Calculated properties

Formula & Symmetry & System & Method & Remark & Volume [Å³ per atom] & lab value \\
\hline
SiCO$_{4}$ & C222$_{1}$ & -2.4% uniaxial strain along [001] & DFT-PBEsol & - & 10.0 & - \\
RuPd$_{3}$ & P$\bar{6}$m2 & at 2 GPa & DFT (LDA) & - & 13.8 & - \\
PdNiSi$_{2}$ & Pmn2$_{1}$ & -3% uniaxial strain along [010] & DFT-PBE & - & 13.6 & - \\
Zr$_{4}$Co$_{2}$In$_{5}$ & P2/m & -1.5% biaxial strain in the (001) plane & PET-OMAD-S (machine-learned potential) & - & 19.4 & - \\
MgCuO2 & P3m1 & P3m1 chemical order, 25% hetero-pairs & MACE-MPA-0 (machine-learned potential) & - & 12.0 & - \\
SrLa$_{2}$P$_{2}$Cl$_{2}$ & Cc & -1% biaxial strain in the (001) plane & DFT-PBEsol & - & 25.3 & - \\
ZrMo3S8 & Pmm2 & +1.2% biaxial strain in the (010) plane & GFN1-xTB (tight binding) & doubtful: it relaxed to a cell whose proportions differ from the given one's by over 8% & 19.0 & - \\
MgCd$_{2}$CuS$_{4}$ & P3m1 & - & PET-OMat-S (machine-learned potential) & - & 23.2 & - \\
Ca$_{3}$Mg$_{3}$N$_{4}$ & P2/m & - & DFT-r2SCAN & - & 15.8 & - \\
W$_{3}$C & Pnma & -2.4% biaxial strain in the (010) plane & MACE-MPA-0 (machine-learned potential) & - & 13.0 & - \\
Ni$_{3}$Fe & R$\bar{3}$m & +3% biaxial strain in the (0001) plane & PET-OMat-S (machine-learned potential) & - & 11.5 & unstrained Ni3Fe (Pm-3m): volume = 11.14 Å³/atom (diffraction) \\
LiMgNdHg & F$\bar{4}$3m & - & PET-OMat-S (machine-learned potential) & not the ground state & 24.3 & - \\